[revPBE] bcc V: shear modulus (isotropic average) = 36.0 GPa, orientation-averaged Young's modulus = 101 GPa, polycrystalline Poisson's ratio ν = 0.404, C11 = 257 GPa, C12 = 136 GPa, C13 = 136 GPa; vs observed: shear modulus 48 GPa (bcc), Young's modulus 130 GPa (293 K), Poisson's ratio 0.37 (bcc, polycrystal, powder-sintered, textured), C11 230.9 GPa (298 K, ultrasonic pulse superposition), C12 120 GPa (single crystal, 298 K)
[vdW-DF3-opt2] Ti2GeC MAX phase (space group No. 194): shear modulus (isotropic average) = 111 GPa, orientation-averaged Young's modulus = 271 GPa, polycrystalline Poisson's ratio ν = 0.223, C11 = 296 GPa, C12 = 81.0 GPa, C13 = 103 GPa
[HSE06] chalcopyrite ZnSiP2 (space group No. 122): shear modulus (isotropic average) = 57.8 GPa, orientation-averaged Young's modulus = 143 GPa, polycrystalline Poisson's ratio ν = 0.241, C11 = 147 GPa, C12 = 61.0 GPa, C13 = 67.4 GPa
[r2SCANh] scheelite-type ZrGeO4: shear modulus (isotropic average) = 102 GPa, orientation-averaged Young's modulus = 267 GPa, polycrystalline Poisson's ratio ν = 0.311, C11 = 435 GPa, C12 = 185 GPa, C13 = 144 GPa
[B3LYP] BiCuOSe (space group P4/nmm): shear modulus (isotropic average) = 18.4 GPa, orientation-averaged Young's modulus = 50.9 GPa, polycrystalline Poisson's ratio ν = 0.385, C11 = 139 GPa, C12 = 53.4 GPa, C13 = 48.0 GPa; vs observed: Young's modulus 76.5 GPa (298 K), Poisson's ratio 0.25
[optB88-vdW] cubic V3Si: shear modulus (isotropic average) = 40.0 GPa, orientation-averaged Young's modulus = 112 GPa, polycrystalline Poisson's ratio ν = 0.405, C11 = 226 GPa, C12 = 183 GPa, C13 = 183 GPa; vs observed: Young's modulus 213 GPa (ultrasonic), Poisson's ratio 0.298, C11 233.6 GPa (A15, single crystal, 77 K), C12 151 GPa (A15, single crystal, 77 K)
[SCAN] CsSCN (space group No. 62): shear modulus (isotropic average) = 5.14 GPa, orientation-averaged Young's modulus = 13.8 GPa, polycrystalline Poisson's ratio ν = 0.340, C11 = 20.3 GPa, C12 = 7.5 GPa, C13 = 15.2 GPa
[r2SCANh] ThMn12-type TiBe12: shear modulus (isotropic average) = 151 GPa, orientation-averaged Young's modulus = 327 GPa, polycrystalline Poisson's ratio ν = 0.0822, C11 = 379 GPa, C12 = -3.7 GPa, C13 = 21.3 GPa; vs observed: shear modulus 128 GPa (D2b), Young's modulus 294.9 GPa (polycrystal, nanoindentation), Poisson's ratio 0.099 (D2b)